Computed values

orthorhombic RuMo2W3 [Amm2, orthorhombic] by r2SCAN → density 15.01 g/cm³, mean distance to the nearest neighbour 2.675 Å, lattice constant a 4.462 Å, lattice constant b 3.151 Å, lattice constant c 13.29 Å, mean distance from Mo to its 8 nearest neighbours 2.727 Å
W2MoS6 [Cm], sheet, 2 layers by PBE (remark: doubtful) → ionization potential 5.34 eV
hexagonal sodium bismuthide [P63/mmc, hexagonal] by LDA → calculated band gap 0.00 eV [experiment: Na3Bi (6-layer polytype, P63/mmc): band gap 0.07 eV (film, 4 layers, 4.5 K, scanning tunnelling spectroscopy)]
villiaumite (sodium fluoride), substitutional Pb impurity at the Na site (Pb_Na), substituted fraction x = 1/16 by PBE (remark: doubtful: it includes the strain energy of another functional's geometry) → substitution energy 4.76 eV
monoclinic HfO2 [P21/c], (010) surface, 7.7 Å film by PBEsol → ionization potential 3.75 eV
cubic Ga7Pt3 [Im-3m, cubic] by PBEsol → lattice constant a 8.765 Å [experiment: a = 8.799 Å (Ir3Sn7 type (D8f))]
orthorhombic TiZrGe2Si2 (1 1 0) surface [F222, orthorhombic], 4.4 Å thick film by PBE → surface energy 1.15 J/m²
3R-molybdenum disulphide, two-dimensional crystal, 1 monolayer by rVV10 → mean distance to the nearest neighbour 2.435 Å, height between the outermost atoms 3.155 Å, lattice constant a 3.211 Å
rhombohedral GST124 (GeSb2Te4) [R3m, rhombohedral], two-dimensional crystal, 1 monolayer by r2SCAN → calculated band gap 0.54 eV
trigonal ZnCdSeTe [P3m1, trigonal], neutral Cd-on-Te antisite defect (Cd_Te), 36 atoms per supercell by PBE+D3(BJ) → largest spin moment on one atom 0.000 μB
trigonal In2SeS [P-3m1, trigonal], two-dimensional crystal, 2 layers thick by PBE+D3(BJ) → electron affinity 4.53 eV
orthorhombic GeSiO4 (0 1 0) surface [Cmmm, orthorhombic], 9.2 Å thick film by HSE06@PBE → ionization potential 8.88 eV
thortveitite-type indium germanate (1 1 0) surface [C2/m, monoclinic], 5.2 Å thick film by PBEsol → mean distance to the nearest neighbour 1.838 Å, distance between the film's outermost nuclei 4.447 Å, shortest distance between two atoms 1.767 Å
monoclinic Co3Li4OF8 [Cm, monoclinic], neutral vacant Li site (Vac_Li) (site 4 of 4), 48 atoms per supercell by PBEsol (remark: doubtful: the moment doesn't fit the electron count, so bands are partly filled on this k-mesh) → net spin moment of the cell 27.33 μB, largest spin moment on one atom 2.570 μB
Mg2CdZnO4 [P1], neutral O vacancy (site 6 of 8), 32-atom cell, from the pure elements by PBE → defect formation energy 4.72 eV
cubic Laves phase Ni2Zr, neutral Ni-on-Zr antisite defect (Ni_Zr), 24 atoms per supercell by PBE → density of states within about 0.4 eV of the Fermi level 0.931 states/eV per atom